Calculated properties

Calculations on a (010)-oriented surface of barium germanide (Ba3Ge4) (Immm, no. 71) (7.5 Å slab) with optB88-vdW (remark: doubtful: it includes the strain energy of another functional's geometry) yield a surface energy σ of 0.86 J m⁻².

With DFT (r2SCAN), we obtain for potassium neodymium sulfide (KNdS2) (R-3m, no. 166) a mean atomic volume of 27.7 Å³ per atom. In experiments on KNdS2 (R-3m), the volume is 27.39 Å³/atom (301 K, diffraction).

With DFT (r2SCAN), we obtain for an Ag atom occupying a Sn lattice site in Pb2SnSSe2 (P-3m1, no. 164) (1 of 4 replaced) a lattice parameter a of 4.227 Å, a unit-cell edge length c of 10.48 Å, a mean dopant–neighbour distance over the 6 closest atoms of 2.929 Å and a relative change in mean atomic volume of -2.924 %.

With MACE-MPA-0 (machine-learned potential), we obtain for Ag7PdAl (Imm2) a heat of formation of -0.08 eV per atom.

With PET-OMat-S (machine-learned potential), we obtain for neutral antisite Ti on the Sr sublattice (site 1 of 2) in strontium titanium tin oxide (Sr3Ti2SnO9) (P-3m1, no. 164) (supercell size: 30 atoms, reference: pure elements) (remark: doubtful: the cell's symmetry or starting geometry may have kept it from a lower structure) an E_form of 4.05 eV.

Calculations on a Bi atom occupying a Te lattice site in Cu2CdGeTe4 (I-42m, no. 121) (12.5% Bi-doped) with WC yield a theoretical E_LUMO − E_HOMO of 0.000 eV.

Calculations on the Nb-W-Mo compound NbW4Mo (Amm2, no. 38) with HSEsol yield a theoretical electronic band gap of 0.00 eV.

Calculations on Cd substituting for Y in Y2BiO2 (I4/mmm) (25% Cd) with DFT-LDA yield an electronic DOS in a window of about ±0.4 eV centered on the Fermi energy of 0.237 states/eV per atom.

Calculations on an Al atom occupying a Ge lattice site (next to 2 Ge and 6 Sc) in scandium digermanide (Cmcm, no. 63) (1 of 36 replaced) with DFT (r2SCAN) yield a substitutional energy of 0.47 eV.

Calculations on CaFePN (P4/nmm) with EV93 yield an electronic DOS in a window of about ±0.4 eV centered on the Fermi energy of 0.370 states/eV per atom.

With PET-OMAD-S (machine-learned potential), we obtain for a (101)-oriented surface of Mg-Pt compound Mg5Pt3 (I4/mcm, no. 140) (11.7 Å slab) a surface energy σ of 1.16 J m⁻².

With SCAN+rVV10, we obtain for a Ge atom occupying a Nb lattice site in scandium orthoniobate (Pnc2, no. 30) (1 of 8 replaced) (remark: doubtful: it includes the strain energy of another functional's geometry) a substitutional energy of 6.68 eV.

Calculations on Bi substituting for Te (next to 4 Cd) in Cd2Zn2SeTe3 (P-4m2) (1 in 12) with DFT (PBEsol) (remark: doubtful) yield a net magnetic moment of the simulation cell (spin only) of 0.333 Bohr magnetons and a max. atomic spin moment ms of 0.088 Bohr magnetons.

Calculations on a (10-10)-oriented surface of yttrium nickel aluminum germanide (Y3NiAl3Ge2) (P-62m, no. 189) (17.9 Å slab) with GAM yield a vacuum work function of 3.06 eV.

Calculations on RhPt3Pd3 (R-3) with DFT (r2SCAN) yield an electronic DOS in a window of about ±0.4 eV centered on the Fermi energy of 1.555 states/eV per atom.

With hybrid DFT (HSE06), we obtain for Y2SSe2 (Immm, no. 71) a heat of formation of -2.20 eV per atom.

With hybrid DFT (HSE06), we obtain for a neutral Ta-on-V antisite in Ta4V3 (P6/mmm) (28-atom cell, V-rich) (remark: doubtful: it includes the strain energy of another functional's geometry) an E_form of 0.51 eV.

Calculations on Sr3PdSn3Bi2 (P-62m) with r2SCAN+SOC (remark: doubtful: it includes the strain energy of another functional's geometry) yield a heat of formation of -0.71 eV per atom.

With HSE03, we obtain for Li substituting for Cr in rock-salt CrN (Fm-3m) (1 in 16) (remark: not the ground state) an electronic DOS in a window of about ±0.4 eV centered on the Fermi energy of 0.222 states/eV per atom, a spin polarisation in the vicinity of the Fermi level of 98.82 %, a net magnetic moment of the simulation cell (spin only) of 43 Bohr magnetons and a max. atomic spin moment ms of 2.621 Bohr magnetons.

Calculations on a (001)-oriented surface of calcium vanadium nitride (Ca3VN3) (Cmcm, no. 63) (10.0 Å slab) with hybrid DFT (HSE06) yield a theoretical electronic band gap of 1.19 eV.

With hybrid DFT (HSE06), we obtain for neutral antisite Pd on the Sn sublattice in Pd-Au-Sn compound Pd8AuSn2 (Immm, no. 71) (33-atom supercell) an electronic DOS in a window of about ±0.4 eV centered on the Fermi energy of 0.366 states/eV per atom.

With GAM, we obtain for a Mo atom occupying a Cr lattice site in Hf-Cr-Ru-Al compound HfCrRuAl (F-43m, no. 216) (1 of 8 replaced) (remark: doubtful: the moment doesn't fit the electron count, so bands are partly filled on this k-mesh) a net magnetic moment of the simulation cell (spin only) of 23.78 Bohr magnetons and a max. atomic spin moment ms of 3.071 Bohr magnetons.

With r2SCAN+D3(BJ), we obtain for a neutral Cd vacancy (site 1 of 4) in Cd4Zn3S6Se (R3m) (42-atom cell, from the pure elements) (remark: doubtful: it includes the strain energy of another functional's geometry) an E_form of 4.40 eV.

With hybrid DFT (HSE06), we obtain for sodium iridium sulfide (NaIrS2) (P-3m1, no. 164) a theoretical electronic band gap of 2.22 eV.

With HSE12, we obtain for a neutral Li-on-Ca antisite in LiCa2NSe (P4/mmm) (40-atom cell) (remark: doubtful: the run may have ended in a false, metastable or unconverged electronic or spin state) a theoretical widest band gap in the vicinity of the Fermi level of 2.121 eV, a net magnetic moment of the simulation cell (spin only) of 0.500 Bohr magnetons and a max. atomic spin moment ms of 0.115 Bohr magnetons.

With PET-MAD-S 1.6 (machine-learned potential), we obtain for Ba2MgS2I2 (I4/mmm, no. 139) a lowest optical-branch frequency at the BZ center (negative for an imaginary mode) of 52.73 cm-1.

With DFT (r2SCAN), we obtain for gold silver fluoride (AuAgF6) (P312, no. 149) a lattice parameter a of 5.134 Å and a unit-cell edge length c of 5.143 Å.

Calculations on a Gd atom occupying an Y lattice site in yttrium palladium telluride (YPd5Te) (P4/mmm, no. 123) (1 of 4 replaced) with DFT (PBEsol) yield a substitutional energy of 0.12 eV.

With HSEsol, we obtain for the neutral Cu vacancy (site 3 of 3) in Ca-Cu compound CaCu12 (C2/m, no. 12) (26-atom supercell) an electronic DOS in a window of about ±0.4 eV centered on the Fermi energy of 0.241 states/eV per atom.

With hybrid DFT (HSE06), we obtain for the Ru-Ir compound Ru3Ir (P63/mmc, no. 194) an electronic DOS in a window of about ±0.4 eV centered on the Fermi energy of 0.650 states/eV per atom.

With DFT (PBEsol), we obtain for a P atom occupying a S lattice site in titanium(IV) sulfide (I41/amd, no. 141) (1 of 32 replaced) a lattice parameter a of 6.781 Å, a unit-cell edge length c of 9.652 Å, a mean dopant–neighbour distance over the 3 closest atoms of 2.445 Å and a relative change in mean atomic volume of -0.047 %.

Calculations on a slab cut parallel to the (001) plane of Sr-Sn compound Sr2Sn (thickness ≈ 10 Å, Eu substituted for the outermost Sr) with hybrid DFT (HSE06) yield an ionization potential (IP) of 2.73 eV.